PBEsol, at 300 K with vibrations run on Sm3SnC (space group Pm-3m, #221) finished: V(300 K) from PBEsol including phonons = 24.57 Å^3/atom
PBEsol, at 300 K with vibrations run on Zr3B4N (space group R-3m) finished: V(300 K) from PBEsol including phonons = 10.63 Å^3/atom
PBEsol, at 300 K with vibrations run on Hf4Zr4N (space group P-3m1, #164) finished: V(300 K) from PBEsol including phonons = 19.97 Å^3/atom
PBEsol, at 300 K with vibrations run on YbRhIn4 (space group Pmma) finished: V(300 K) from PBEsol including phonons = 22.42 Å^3/atom
PBEsol, at 300 K with vibrations run on NdScNi4 (space group F-43m, #216) finished: V(300 K) from PBEsol including phonons = 14.55 Å^3/atom
PBEsol, at 300 K with vibrations run on SrPmAlO4 (space group I4mm, #107) finished: V(300 K) from PBEsol including phonons = 12.26 Å^3/atom
PBEsol, at 300 K with vibrations run on HoZn2 (space group Imma, #74) finished: V(300 K) from PBEsol including phonons = 19.03 Å^3/atom; vs measured: volume = 19.98 Å³/atom (diffraction)
PBEsol, at 300 K with vibrations run on ErBO3 (space group R-3c, #167) finished: V(300 K) from PBEsol including phonons = 11.49 Å^3/atom; vs measured: ErBO3 (C2/c): volume = 10.79 Å³/atom (293 K, diffraction)